{"formula": "rhombohedral ordered AlP0.5Sb0.5", "sg": "#160", "case": "+2.25% uniaxial strain along [0001]", "xc": "r2SCAN", "remark": "without LO-TO splitting", "top optical phonon [cm-1]": 421}
{"formula": "tetragonal MgK2GeSe4", "sg": "#121", "xc": "HSE06", "calculated band gap [eV]": 2.96}
{"formula": "tetragonal GaBP2", "sg": "#115", "case": "+1% uniaxial strain along [001], other dimensions held", "xc": "HSE06", "calculated band gap [eV]": 1.16}
{"formula": "B19 PtV", "case": "+1.5% uniaxial strain along [001]", "xc": "PET-OMAD-S (machine-learned potential)", "remark": "without LO-TO splitting", "top optical phonon [cm-1]": 255}
{"formula": "Cs5NaH4F2", "sg": "Cmmm", "xc": "SevenNet-l3i5 (machine-learned potential)", "elastic Debye temperature [K]": 160.5}
{"formula": "orthorhombic Zr3TaCN3", "sg": "#25", "xc": "PBEsol", "bulk modulus [GPa]": 280}
{"formula": "tetragonal ordered Hf0.75Ti0.25C", "sg": "#123", "xc": "r2SCAN", "density [g/cm³]": 10.95, "mean distance to the nearest neighbour [Å]": 2.237, "lattice constant a [Å]": 3.239, "lattice constant c [Å]": 9.124, "mean distance from the Ti site to its 6 nearest neighbours [Å]": 2.265}
{"formula": "rhombohedral RhYH6", "sg": "#166", "case": "on the lattice of LaRhH6", "xc": "PBEsol+DMFT", "largest lasting moment of a d shell in the paramagnet [μB]": 0.011, "largest instantaneous moment of a d shell [μB]": 1.116}
{"formula": "beta-PbO", "sg": "Pbcm", "case": "+1% biaxial strain in the (100) plane", "xc": "HSE06", "calculated band gap [eV]": 2.96, "measured": "unstrained PbO (orthorhombic beta, Pbcm): band gap 2.5 eV"}
{"formula": "tetragonal AuPt5", "sg": "#123", "case": "+2.4% biaxial strain in the (001) plane, other dimensions held", "xc": "HSE06", "density of states within about 0.2 eV of the Fermi level [states/eV per atom]": 1.054, "energy relative to the unstrained cell [meV/atom]": 26.44, "mean in-plane stress, positive in tension [GPa]": 10.15}
{"formula": "rhombohedral NbYN2", "sg": "#166", "xc": "PET-OMAD-S (machine-learned potential)", "elastic constant C44 [GPa]": 175.5, "Poisson's ratio (Hill average)": 0.244, "longitudinal speed of sound in a polycrystal [km/s]": 7.579, "transverse speed of sound in a polycrystal [km/s]": 4.412, "elastic Debye temperature [K]": 636.8}
{"formula": "hexagonal NiPt3Mo2", "sg": "#187", "xc": "HSEsol", "volume [Å³/atom]": 14.1}
{"formula": "trigonal CdAgLaAs2", "sg": "#156", "case": "on the lattice of LaAgCdP2", "xc": "HSE06", "calculated smallest direct gap [eV]": 1.225}
{"formula": "HgZnSeTe", "sg": "Cc", "xc": "r2SCAN", "lowest optical phonon at the zone centre (negative if imaginary) [cm⁻¹]": 27.20}
{"formula": "hexagonal SnAlMo4C2", "sg": "#187", "case": "on the lattice of Nb4AlSnC2", "xc": "r²SCAN+SOC", "density of states within about 0.2 eV of the Fermi level [states/eV per atom]": 0.722}
{"formula": "monoclinic Ba2SeSI2", "sg": "#5", "xc": "r²SCAN+SOC", "volume [Å³/atom]": 38.5}
{"formula": "trigonal LiRbTeCl6", "sg": "#149", "xc": "WC", "energy of formation [eV/atom]": -1.27}
{"formula": "trigonal CdTlSbCl6", "sg": "#149", "xc": "r2SCAN", "remark": "without LO-TO splitting", "top optical phonon [cm-1]": 248}
{"formula": "tetragonal Ag3ScMgCa", "sg": "#139", "xc": "r²SCAN+D3(BJ)-ATM", "volume [Å³/atom]": 20.7}
{"formula": "orthorhombic ZrLi2K2Te4", "sg": "#21", "xc": "LDA", "hole mass (harmonic mean over directions) [m_e]": 0.513}
{"formula": "orthorhombic AgK2As", "sg": "#63", "xc": "r2SCAN", "density [g/cm³]": 3.646, "mean distance to the nearest neighbour [Å]": 2.977, "lattice constant a [Å]": 9.989, "lattice constant b [Å]": 7.919, "lattice constant c [Å]": 6.011, "mean distance from K to its 15 nearest neighbours [Å]": 3.725}
{"formula": "monoclinic GaSbSeTe2", "sg": "#8", "xc": "r²SCAN+D3(BJ)", "volume [Å³/atom]": 30.1}
{"formula": "monoclinic Zn3Cd3SeOTe4", "sg": "#8", "xc": "MACE-MPA-0 (machine-learned potential)", "highest zone-centre vibration of the computed cell [cm⁻¹]": 398.9}
{"formula": "Hf2ZrLiN", "sg": "P4/mmm", "xc": "r²SCAN+SOC", "volume [Å³/atom]": 17.4}
{"formula": "tetragonal HfCu2MgTe4", "sg": "#121", "case": "-1% biaxial strain in the (001) plane", "xc": "r2SCAN", "remark": "without LO-TO splitting", "top optical phonon [cm-1]": 250}
{"formula": "MnGa4", "sg": "Im-3m", "case": "+2% biaxial strain in the (111) plane", "xc": "HSE06", "density of states within about 0.4 eV of the Fermi level [states/eV per atom]": 0.262, "largest spin moment on one atom [μB]": 3.147, "energy relative to the unstrained cell [meV/atom]": 7.102, "mean in-plane stress, positive in tension [GPa]": 3.019, "measured": "MnGa4 (Im-3m): ordered moment 0.8 μB (for Mn, at 1.5 K, by neutron powder diffraction, on a polycrystal)"}
{"formula": "cubic AlZnAgSc", "sg": "#216", "xc": "HSE06", "remark": "without LO-TO splitting", "top optical phonon [cm-1]": 238}
{"formula": "rhombohedral Mg6SeTe5", "sg": "#146", "xc": "r²SCAN+D3(BJ)", "hole mass (harmonic mean over directions) [m_e]": 0.541}
{"formula": "tetradymite-type Bi2Se2Te", "case": "+1.5% biaxial strain in the (0001) plane, other dimensions held", "xc": "HSE06+D3(BJ)", "calculated smallest direct gap [eV]": 1.059, "energy relative to the unstrained cell [meV/atom]": 4.629, "mean in-plane stress, positive in tension [GPa]": 1.647, "measured": "unstrained Bi2Se2Te (alloy, R-3m): band gap 0.25 eV (ARPES at 10-80 K)"}
{"formula": "rhombohedral AlRh3Y2", "sg": "#166", "xc": "PBEsol", "volume [Å³/atom]": 17.4}
{"formula": "tetragonal SnAuNi", "sg": "#139", "case": "-1.5% uniaxial strain along [100]", "xc": "SCAN+rVV10", "density of states within about 0.2 eV of the Fermi level [states/eV per atom]": 0.653}
{"formula": "tetragonal PdPt", "sg": "#141", "xc": "LDA (VWN)", "calculated band gap [eV]": 0.00}